Computed values

Crystal  Symmetry  Case  Theory  Remark  Result  observed
K6IrCrF12  R-3m  -  DFT-LDA  -  calculated band gap 2.06 eV  -
PbTi₂ZrS₆  P4/mmm, No. 123  -  GGA-PBE  -  volume 20.5 Å³/atom  -
Sn₃PtSe₈  P-3m1, No. 164  -  PBE0  -  calculated smallest direct gap 2.239 eV  -
ScGa₂AlO₆  R3, No. 146  -  MACE-MPA-0+D3(BJ) (machine-learned potential)  -  lowest optical phonon at the zone centre (negative if imaginary) 184.5 cm⁻¹  -
InAlO2  R-3m  on the lattice of AgAlO2  r2SCAN meta-GGA  -  calculated band gap 0.00 eV  -
copper difluoride (CuF₂)  -  2D slab  BLYP  -  magnetic moment 0.33 μB/atom  -
PbSi₂C₂Sn  P3m1, No. 156  -  GGA-PBEsol  -  formation energy 0.46 eV/atom  -
YLuScAlO₆  R3, No. 146  -  MACE-MPA-0 (machine-learned potential)  -  bulk modulus 168 GPa  -
HfNbV₂O₈  P2/m, No. 10  +4.5% (001) biaxial strain, out-of-plane dimension fixed  DFT-LDA  -  mean distance to the nearest neighbour 1.992 Å; shortest distance from Hf to its first shell of neighbours 2.073 Å; longest distance from Hf to its first shell of neighbours 2.148 Å  -
tungsten(IV) sulfide (WS₂)  -  2D slab, in-plane uniaxial ε = +0.8%, ⊥ shortest lattice translation  HSE06@PBE  -  calculated band gap 2.29 eV  -
HgSiN₂  P-6m2, No. 187  -  LAK  doubtful: it includes the strain energy of another functional's geometry  formation energy 1.46 eV/atom  -
Hf₂Zr₂WC₅  R-3m, No. 166  -  PET-OMAD-S (machine-learned potential)  -  volume 11.9 Å³/atom  -
YScAl₄N₆  Cm, No. 8  using the YScGa₄N₆ cell parameters  r2SCAN meta-GGA  -  electron effective mass 0.86 m_e  -
Ir3Ru2PtSi3  Amm2  -  GGA-PBEsol  -  density of states within about 0.2 eV of the Fermi level 0.772 states/eV per atom  -
Zr₂Ga₃Al₃  I-4m2, No. 119  -1.6% biaxial strain parallel to (001)  GGA-PBEsol  -  volume 16.4 Å³/atom  -
Ga4PAs2Sb  Cm  -  GGA-PBEsol  -  density 5.161 g/cm³; mean distance to the nearest neighbour 2.424 Å; lattice constant a 13.41 Å; lattice constant b 4.044 Å; lattice constant c 7.009 Å; β of the conventional cell 100.0 °  -
Cd₂ZnSeTe₂  P3m1, No. 156  -  GGA-PBE  -  elastic Debye temperature 172.5 K  -
Sc₂Ge₂Se₅  P-3m1, No. 164  -  optB88-vdW  -  formation energy -1.14 eV/atom  -
LaYPt₄Pb₄  P4mm, No. 99  -  GGA-PBEsol  doubtful  density of states at the Fermi level 0.558 states/eV per atom  -
SrGeCO  P3m1, No. 156  -  GGA-PBEsol  without LO-TO splitting  highest zone-center phonon 544 cm-1  -
CePd₂Ga₂  P4/nmm, No. 129  -1.5% biaxial strain parallel to (110)  GGA-PBEsol  -  volume 18.4 Å³/atom  -
Ba2YNbO6  Fm-3m  -  GW (G0W0 from PBE)  -  calculated smallest direct gap 4.487 eV  band gap = 3.8 eV (powder, diffuse reflectance)
Al2TeSe  R3m  -  MACE-MPA-0+D3(BJ) (machine-learned potential)  -  lowest optical phonon at the zone centre (negative if imaginary) 59.13 cm⁻¹  -
MgPd₂Sn₂  P4/nmm, No. 129  using the EuPd₂Sn₂ cell parameters  r2SCAN meta-GGA  -  calculated band gap 0.00 eV  -